First-principles data

Within LDA+SOC, WTiMo2S8 [P-6m2, No. 187] is found to have a density of states within about 0.4 eV of the Fermi level of 0.153 states/eV per atom. Ge2Sn4SiC [Amm2, No. 38] (-1.6% uniaxial strain along [100]) was studied in HSE06, where its density of states within about 0.2 eV of the Fermi level equals 0.078 states/eV per atom, its energy relative to the unstrained cell equals 1.648 meV/atom and its uniaxial stress, positive in tension equals -1.440 GPa. Within AM05, Ti3FeAl4 [P4/mmm, No. 123] (remark: doubtful: it includes the strain energy of another functional's geometry) is found to have a formation energy of -0.40 eV/atom. ordered TlCd0.5Zn0.5F3 [P4/mmm, No. 123] was studied in PBEsol, where its mean electronic relative permittivity equals 3.393, its long-wavelength refractive index (mean over directions) equals 1.842, its birefringence (extraordinary less ordinary index) equals 0.003 and its lowest optical phonon at the zone centre (negative if imaginary) equals -37.89 cm⁻¹. SrMgAu2In2 [P-3m1, No. 164] was studied in PBEsol (remark: without LO-TO splitting), where its highest zone-center phonon frequency equals 190 cm-1. hexagonal vanadium diboride was studied in PBEsol+DMFT, where its largest lasting moment of a d shell in the paramagnet equals 0.149 μB, its largest instantaneous moment of a d shell equals 1.762 μB and its mass enhancement of the quasiparticles equals 1.184. Within OFR2, NiSn [P63/mmc] (+1.5% uniaxial strain along [0001]) is found to have a density of states within about 0.2 eV of the Fermi level of 0.525 states/eV per atom, a mean Fermi velocity of 6.920 10⁵ m/s, an energy relative to the unstrained cell of 1.397 meV/atom and a uniaxial stress, positive in tension of 2.026 GPa. In experiments on CsAuC2 (P4/mmm), the highest zone-centre phonon is 1993 cm⁻¹ (powder, Raman). CsAuC2 [P4/mmm, No. 123] was studied in B3LYP+SOC (remark: without LO-TO splitting), where its highest zone-center phonon frequency equals 2053 cm-1. ordered Ge0.5Sn0.5S0.75Se0.25 [R3m, No. 160] was studied in r²SCAN (remark: doubtful: it relaxed to a cell whose proportions differ from the given one's by over 8%), where its lowest optical phonon at the zone centre (negative if imaginary) equals 39.88 cm⁻¹. AuScTe2 [I-42d, No. 122] was studied in PBEsol, where its mean electron effective mass equals 0.64 m_e. Cu2ZnCl4 [I-42m, No. 121] was studied in EV93, where its mean electron effective mass equals 0.40 m_e. As measured, Ta2Ni (I4/mcm) has a volume of 15.69 Å³/atom (diffraction). CuAl2-type Ta2Ni was studied in MACE-MPA-0 (machine-learned potential), where its volume equals 15.7 Å³/atom.